[SevenNet-0 (machine-learned potential)] Rh3CoCu6Al2 in Cm: min. optical phonon freq. at Γ (imag. as negative) = 74.38 1/cm
[PBEsol] SrLaGaO4 in I4mm: min. optical phonon freq. at Γ (imag. as negative) = 91.48 1/cm, direction-averaged optical dielectric constant = 4.610, long-wavelength refractive index n_∞ averaged over polarisation directions = 2.147, optical anisotropy Δn (n_e − n_o) = 0.044 [experiment: SrLaGaO4 (tetragonal, I4/mmm): electronic permittivity = 4.54 (along a, infrared reflectance); SrLaGaO4 (alloy, I4/mmm): refractive index = 2.0189 (in the basal plane, ellipsometry at 488 nm)]
[MACE-MPA-0+D3(BJ) (machine-learned potential)] Ba3Sr2PbO6 in C2: min. optical phonon freq. at Γ (imag. as negative) = -30.00 1/cm
[SevenNet-l3i5 (machine-learned potential)] tetragonal ZrNi₄S₄ in I-42m: min. optical phonon freq. at Γ (imag. as negative) = 30.80 1/cm